{"compound": "Co4LuNaO8", "space_group": "#216", "method": "GGA-PBEsol", "cell volume per atom [Å^3/atom]": 10.2}
{"compound": "Pt10NiPd", "space_group": "P2/m", "method": "optB86b-vdW", "remark": "doubtful: it includes the strain energy of another functional's geometry", "heat of formation [eV atom⁻¹]": 0.02}
{"compound": "C2Cl3N", "space_group": "#36", "system": "at 3 GPa", "method": "HSE06+BSE", "lowest direct exciton binding energy [eV]": 2.009, "energy of the lowest optically active exciton [eV]": 4.813, "RI at 589 nm (incl. excitons)": 1.830}
{"compound": "Ni2Ag2Sn3", "space_group": "Amm2", "method": "PET-OMat-S (machine-learned potential)", "bulk modulus B [GPa]": 75}
{"compound": "Zr6Ag7F31", "space_group": "#148", "system": "+0.5% uniaxial strain along [11-20]", "method": "HSE", "cell volume per atom [Å^3/atom]": 12.8, "expt.": "unstrained Zr6Ag7F31 (R-3): volume 12.61 Å³/atom (diffraction)"}
{"compound": "AlPt6Zr", "space_group": "#123", "method": "EAM (force field)", "bulk modulus B [GPa]": 186}
{"compound": "Cu8CoTi7", "space_group": "#25", "system": "-1.5% uniaxial strain along [001]", "method": "WC", "calculated energy band gap [eV]": 0.00}
{"compound": "Zn3Mg2Se5", "space_group": "#44", "method": "r²SCAN", "cell volume per atom [Å^3/atom]": 24.1}